DFT results

formula, symmetry, system, theory, remark, result, lab value
L12 ZrIr3, Pm-3m, -, r2SCAN, -, V/N 15.5 Å³ per atom, volume = 15.29 Å³/atom (diffraction)
V2SnSb, Pmma, 2/2 superlattice, PBEsol, -, V/N 19.1 Å³ per atom, -
Hf6SnGeN2, Amm2, 1/1 superlattice, MS0, doubtful: it includes the strain energy of another functional's geometry, ΔE_f -1.06 eV atom⁻¹, -
ordered Zr0.5Ti0.5Si2, Amm2, 1/1 superlattice, PBEsol+DMFT, -, largest long-lived d-shell local moment in the paramagnetic state 0.089 Bohr magnetons; max. instantaneous d moment 1.627 Bohr magnetons; m*/m_band 1.064, -
NiIn2, I4/mcm, -, PBEsol, -, ΔE_f -0.16 eV atom⁻¹, -
Ti4CrMoCo2, Pmma, 2/2 superlattice, PBEsol, -, ΔE_f -0.24 eV atom⁻¹, -
BaSrMg4Cu2In2, P4mm, 2/2 superlattice, PBEsol, -, crystal density 4.463 g/cm³; mean NN distance 2.848 angstrom; a 4.549 angstrom; unit cell dimension c 24.42 angstrom; average distance from Ba to its 16 nearest neighbors 3.674 angstrom; average distance from Sr to its 16 nearest neighbors 3.613 angstrom, -
MnOF2, P4/mmm, -, r2SCAN, -, V/N 13.0 Å³ per atom, -
MgCdTeSe, P4mm, 4 + 4 superlattice, PBEsol, -, electronic DOS in a window of about ±0.4 eV centered on the Fermi energy 0.184 states/eV per atom, -
MnCoZn2, P4/mmm, -, PBEsol, doubtful, magnetocrystalline anisotropy energy E_MCA (positive favors an easy axis) 0.001 meV per atom; MAE density (easy axis if positive) 0.018 MJ/m³, -
LiPdAu, P-4m2, 2 + 2 superlattice, LDA, doubtful: it includes the strain energy of another functional's geometry, ΔE_f -0.25 eV atom⁻¹, -
HfPb2, Cmcm, -, r2SCAN, -, V/N 25.0 Å³ per atom, -
HfGe, Pnma, -, vdW-DF3-opt1, doubtful: it includes the strain energy of another functional's geometry, ΔE_f -0.70 eV atom⁻¹, -
MnNiSeS, Pmm2, 3/3 superlattice, rev-vdW-DF2, "doubtful: differences from other cells or methods may come from unequal k-meshes, smearings or other settings", electronic DOS in a window of about ±0.4 eV centered on the Fermi energy 0.739 states/eV per atom, -
Fe3Pd2Pt2Ni, P4/nmm, 2/2 superlattice, PBEsol, -, modulus of rigidity (Hill average) 99.05 GPa; isotropic Young's modulus in the Voigt–Reuss–Hill (VRH) scheme 258.0 GPa; ν_VRH 0.303; aggregate compressional wave velocity V_P 5.177 km/s; isotropic aggregate V_S 2.755 km/s; Debye characteristic temperature from elastic data 387.9 K, -
HfBi2, P4/nmm, -, PET-MAD-S 1.6 (machine-learned potential), -, V/N 27.1 Å³ per atom, -
MgTaPtAu, P4mm, 1/1 superlattice, HSE06, -, electronic DOS in a window of about ±0.4 eV centered on the Fermi energy 0.418 states/eV per atom, -
YbPdPtPb, P4/mmm, 3/3 superlattice, MACE-MPA-0 (machine-learned potential), -, ΔE_f -0.53 eV atom⁻¹, -
Cs2LaScCd2S6, C2/m, 1 + 1 superlattice, HSE12s, -, median photon energy of the optical transitions 7.200 eV, -
HfLi2Ag2Hg, Cm, -, r2SCAN+SOC, doubtful: it includes the strain energy of another functional's geometry, ΔE_f -0.02 eV atom⁻¹, -
Sc3InSe6, R3, -, Hartree-Fock, -, calculated electronic band gap 7.84 eV, -
SrCaPd2Ga, C2, 1/1 superlattice, HSE06, -, calculated electronic band gap 0.00 eV, -
Zn4S2SeTe, I-4, -, DD-RSH-CAM, -, median photon energy of the optical transitions 6.759 eV, -
FeCoRuGe, F-43m, 1/1 superlattice, HSE06, -, ΔE_f -0.41 eV atom⁻¹, -
HfTi2N, Cmc21, -, SevenNet-0 (machine-learned potential), -, modulus of rigidity (Hill average) 31.47 GPa; isotropic Young's modulus in the Voigt–Reuss–Hill (VRH) scheme 87.09 GPa; highest zone-center phonon frequency of the computed cell 526.5 cm⁻¹; ν_VRH 0.384; aggregate compressional wave velocity V_P 4.593 km/s; isotropic aggregate V_S 1.994 km/s, -
Sr2Cu2AlGaN2, P4mm, 1/1 superlattice, HSE12s, -, calculated electronic band gap 0.00 eV, -
Ir2TeSeF2, P3m1, 2/2 superlattice, PET-MAD-S 1.6+D3(BJ) (machine-learned potential), -, ΔE_f -0.71 eV atom⁻¹, -
Fe4Ti2SiGe, P4/mmm, 3 + 3 superlattice, r2SCAN, -, ΔE_f -0.42 eV atom⁻¹, -
ZnSiO3, R3c, -, SevenNet-0 (machine-learned potential), -, compression modulus 215 GPa, ZnSiO3 (high-pressure P21/c clinopyroxene): bulk modulus = 68 GPa (K0 of high-pressure phase)
BSi2As, I-42d, -, r2SCAN, doubtful: the gap is so narrow that the bands may be inverted, directionally averaged hole effective mass (harmonic mean) 0.254 m_e, -
YBiO4, C2/c, -, PBEsol, -, ΔE_f -2.09 eV atom⁻¹, -
MgCu2SnSe2S2, P222, 2 + 2 superlattice, PBEsol, -, ΔE_f -0.55 eV atom⁻¹, -